{"compound": "CaMgH₄", "space_group": "P2₁/m", "system": "neutral Ca-on-Mg antisite, vs. pure elements, 24 atoms/cell", "method": "r2SCAN meta-GGA", "remark": "doubtful: it includes the strain energy of another functional's geometry", "defect formation energy [eV]": -1.0}
{"compound": "diamond cubic silicon", "space_group": "Fd-3m", "system": "(111) slab, H-passivated thin film, t = 15.8 Å", "method": "r2SCAN meta-GGA", "electron affinity χ [eV]": 3.8}
{"compound": "CoFe", "space_group": "P-6m2", "system": "(11-20) slab, film thickness 4.9 Å", "method": "MACE-MPA-0 (machine-learned potential)", "specific surface energy [J/m^2]": 2.3}
{"compound": "NaAlAsI", "space_group": "Fmmm", "system": "(110) slab, film thickness 11.7 Å", "method": "HSE06@PBE", "calculated min. direct gap [eV]": 1.393}
{"compound": "GdLi", "space_group": "Pm-3m", "system": "(110) surface, 5.2 Å film", "method": "PW91", "workfunction [eV]": 3.1}
{"compound": "chalcopyrite CuTlSe₂", "system": "(110) slab, film thickness 4.1 Å", "method": "DFT (PBEsol)", "ionisation energy [eV]": 4.9}
{"compound": "zinc telluride (ZnTe)", "space_group": "F-43m", "system": "(110) slab, film thickness 8.7 Å", "method": "HSE06@PBE", "electron affinity χ [eV]": 3.2, "expt.": "ZnTe (zincblende, F-43m): electron affinity 3.53 eV"}
{"compound": "lithium metasilicate (Li₂SiO₃)", "space_group": "Cmc2₁", "system": "(110) slab, film thickness 4.7 Å", "method": "PET-MAD-S 1.6 (machine-learned potential)", "specific surface energy [J/m^2]": 1.1}
{"compound": "ZrAlC₂", "space_group": "P4/mmm", "system": "(110) slab, film thickness 9.1 Å", "method": "MACE-MPA-0 (machine-learned potential)", "specific surface energy [J/m^2]": 1.2}
{"compound": "PdNi", "space_group": "P-6m2", "system": "(11-20) slab, film thickness 9.3 Å", "method": "r2SCAN meta-GGA", "DOS near EF (about ±0.2 eV) [states/eV per atom]": 0.937, "spin polarization near the Fermi level [%]": -72.70, "largest local spin magnetic moment μ_spin [μ_B]": 1.063}
{"compound": "antifluorite potassium telluride", "system": "(111) slab, film thickness 4.8 Å", "method": "DFT (PBE)", "ionisation energy [eV]": 3.4}
{"compound": "YScInN₃", "space_group": "I4mm", "system": "(110) slab, film thickness 7.0 Å", "method": "DFT (PBEsol)", "electron affinity χ [eV]": 2.9}
{"compound": "PtSeTe", "space_group": "P3m1", "method": "DFT (PBEsol)", "lattice parameter along the a axis [angstrom]": 3.915, "cell parameter along the c axis [angstrom]": 4.934, "D_calc [g/cc]": 10.18, "average nearest-neighbor distance ⟨dNN⟩ [angstrom]": 2.599, "closest atom–atom distance [angstrom]": 2.576}
{"compound": "HfTaSe2Te2", "space_group": "Pm", "system": "sheet, 1 layer", "method": "DFT-LDA", "DOS near EF (about ±0.2 eV) [states/eV per atom]": 0.505}
{"compound": "yttrium orthoaluminate (YAlO₃)", "space_group": "R-3c", "system": "(11-20) slab, film thickness 8.0 Å", "method": "HSE06@PBE", "electron affinity χ [eV]": 2.1}
{"compound": "ordered Ga₀.₇₅Al₀.₂₅N", "space_group": "Pm", "method": "PBEsol+D3(BJ)", "calculated largest gap near EF [eV]": 2.401, "calculated energy separation between the highest filled and lowest empty states [eV]": 2.401, "expt.": "Ga0.75Al0.25N (alloy, P63mc): band gap 3.95 eV (film, 106 nm, 300 K, spectroscopic ellipsometry)"}
{"compound": "ordered Ga₀.₂Al₀.₈As", "space_group": "Cm", "method": "r2SCAN meta-GGA", "lattice parameter along the a axis [angstrom]": 13.31, "lattice parameter b [angstrom]": 4.016, "cell parameter along the c axis [angstrom]": 9.828, "D_calc [g/cc]": 4.014, "average nearest-neighbor distance ⟨dNN⟩ [angstrom]": 2.456, "conventional-cell β [deg]": 119.5}
{"compound": "MgCO3", "space_group": "Pnma", "system": "(110) surface, 7.0 Å film", "method": "revTPSS", "remark": "doubtful: it includes the strain energy of another functional's geometry", "specific surface energy [J/m^2]": 0.7}
{"compound": "TeSe", "space_group": "C2", "method": "PBE+D3(BJ)", "max. Γ phonon freq. (computed cell) [cm^-1]": 177.7, "mixing enthalpy (reference states: Te and Se, both in space group P3121) [meV per atom]": -20.46}
{"compound": "TaW", "system": "slab cut parallel to the (100) plane, approx. thickness 11 Å, Mo instead of the outermost Ta", "method": "DFT (PBE)", "workfunction [eV]": 4.1}
{"compound": "gallium antimonide (GaSb)", "space_group": "I-4m2", "system": "(100) slab, film thickness 16.6 Å", "method": "PBE+D3(BJ)+SOC", "workfunction [eV]": 4.2, "expt.": "GaSb (F-43m): work function 4 eV (single crystal, (100) face, p-type)"}
{"compound": "bismuth phosphate (BiPO₄)", "space_group": "Cmcm", "system": "(001) slab, film thickness 7.2 Å", "method": "r2SCAN meta-GGA", "ionisation energy [eV]": 7.4}
{"compound": "In2Ga2Se3Te", "space_group": "P3m1", "system": "neutral In-on-Te antisite, 32-atom cell", "method": "optB86b-vdW", "largest local spin magnetic moment μ_spin [μ_B]": 0.061}
{"compound": "ordered Zn₀.₂₅Cd₀.₇₅Te", "space_group": "P-43m", "method": "DFT (PBEsol)", "average volume per atom [Å³ per atom]": 32}
{"compound": "GeSiO4", "space_group": "Cmmm", "system": "(010) surface, 9.3 Å film", "method": "DFT (PBEsol)", "remark": "doubtful: it includes the strain energy of another functional's geometry", "specific surface energy [J/m^2]": 1.3}
{"compound": "ordered Sn₀.₅Si₀.₅C", "space_group": "P-4m2", "method": "PBEsol+D3(BJ)", "average volume per atom [Å³ per atom]": 13}
{"compound": "NbMoAl₆", "space_group": "P4/mmm", "system": "Si substituting for Al (next to 8 Al and 4 Mo), 1 out of 24", "method": "PW91", "remark": "doubtful: it includes the strain energy of another functional's geometry", "energy of substitution [eV]": 0.4}
{"compound": "MgAg3", "space_group": "I4/mmm", "method": "DFT (PBE)", "remark": "doubtful: it includes the strain energy of another functional's geometry", "ΔHf [eV per atom]": -0.1}
{"compound": "Pb3SnO4", "space_group": "Pm", "method": "HSE06@PBE", "calculated electronic band gap [eV]": 2.4}
{"compound": "Ga₄AlB₃N₈", "space_group": "Pmm2", "system": "Ge substituting for Ga (site 2 of 3), 1 out of 8", "method": "PET-OMat-S (machine-learned potential)", "energy of substitution [eV]": 1.0}
{"compound": "Co2PtPd", "space_group": "Pmmm", "system": "(110) surface, 8.7 Å film", "method": "DFT (PBE)", "total magnetic moment per atom [Bohr magnetons per atom]": 1.1}
{"compound": "K₂PtS₂", "space_group": "Immm", "method": "PET-OMat-S (machine-learned potential)", "average volume per atom [Å³ per atom]": 25, "expt.": "volume 23.82 Å³/atom (diffraction)"}